Calculated properties

the V-Rh compound VRh3 (space group P6_3/mmc, #194) was studied in DFT-LDA (remark: doubtful: it includes the strain energy of another functional's geometry), where its E_f equals -0.4 eV atom⁻¹.
Within GGA-PBEsol, TlSbTe2 (thallium antimony telluride) (space group C2/m, #12) (remark: doubtful: it relaxed to a cell whose proportions differ from the given one's by over 8%) is found to have a mean atomic volume of 32 Å³/atom. Experiment gives TlSbTe2 (R-3m) a volume of 32.93 Å³/atom (diffraction).
The (010) surface of TlHgCl3 (space group Pnma) (6.4 Å film) was studied in HSE, where its computed direct gap Eg,dir equals 4.207 eV. When bulk TlHgCl3 (Pnma) is measured, the band gap is 2.74 eV (single crystal, 292 K, optical absorption edge).
A (11-20) slab of NbRuGe (niobium ruthenium germanide) (space group P-6m2, #187) (10.6-Å-thick slab) was studied in HSE, where its computed Eg equals 0.0 eV.
Within HSE, a neutral Kr interstitial in ZnMoO4 (space group C2/m) (24-atom cell, from the pure elements) is found to have an energy of formation of 3.0 eV.
Neutral carbon at an interstitial site in Sr2Ti2O5 (strontium titanium oxide) (space group P4/mmm, #123) (36-atom supercell) was studied in r²SCAN, where its near-Fermi-level density of states (DOS, window half-width ≈ 0.4 eV) equals 0.260 states/eV per atom.
Within SevenNet-l3i5 (machine-learned potential), Ta3NbSi3 (space group Cmcm) is found to have an E_f of -0.4 eV atom⁻¹.
Within PBEsol+D3, an isolated sheet of InGeTe3 is found to have an E_vac − E_CBM of 4.2 eV.
Within rVV10, UO2Cl2 (uranyl chloride) (space group R-3m, #166) (remark: doubtful) is found to have a hole effective mass mh* harmonically averaged over directions of 2.427 m_e.
Copper at the iron position in betaII-lithium iron silicate (1 in every 4 substituted) was studied in SOGGA11 (remark: doubtful: it includes the strain energy of another functional's geometry), where its substitution energy equals 0.2 eV.
Within HSE, bismuth at the antimony position in CsSnSb (cesium tin antimonide) (space group P6_3mc, #186) (1 in every 8 substituted) (remark: doubtful: it includes the strain energy of another functional's geometry) is found to have a substitution energy of 0.2 eV.
A neutral chromium vacancy defect in Ta3CrAl2C2 (tantalum chromium aluminum carbide) (space group P3m1, #156) (32-atom supercell, referenced to the pure elements) was studied in HSE (remark: doubtful: it includes the strain energy of another functional's geometry), where its energy of formation equals 0.9 eV.
A (1 1 0) slab of Ca-Pt-Al compound CaPtAl4 (space group Cmcm, #63) (12.1-Å-thick slab) was studied in r2SCAN+SOC (remark: doubtful: the cells may differ in a second way, such as a distortion that only some of them made, so their differences needn't come from the stated change), where its E_vac − EF equals 3.6 eV.
Within SevenNet-0 (machine-learned potential), a (0 0 1) slab of α-gallium dibromide (15.0-Å-thick slab) is found to have a specific surface energy of 0.0 J m⁻².
A (1 1 1) slab of L12-ordered CoPt3 (11.1-Å-thick slab) was studied in optB88-vdW, where its near-Fermi-level density of states (DOS, window half-width ≈ 0.2 eV) equals 1.568 states/eV per atom, its spin polarisation in the vicinity of the Fermi level equals -42.87 % and its maximum local spin moment equals 2.011 μB.
Cs4Pb2Cl4I3Br (space group Amm2, #38) was studied in optB88-vdW, where its computed Eg equals 2.5 eV.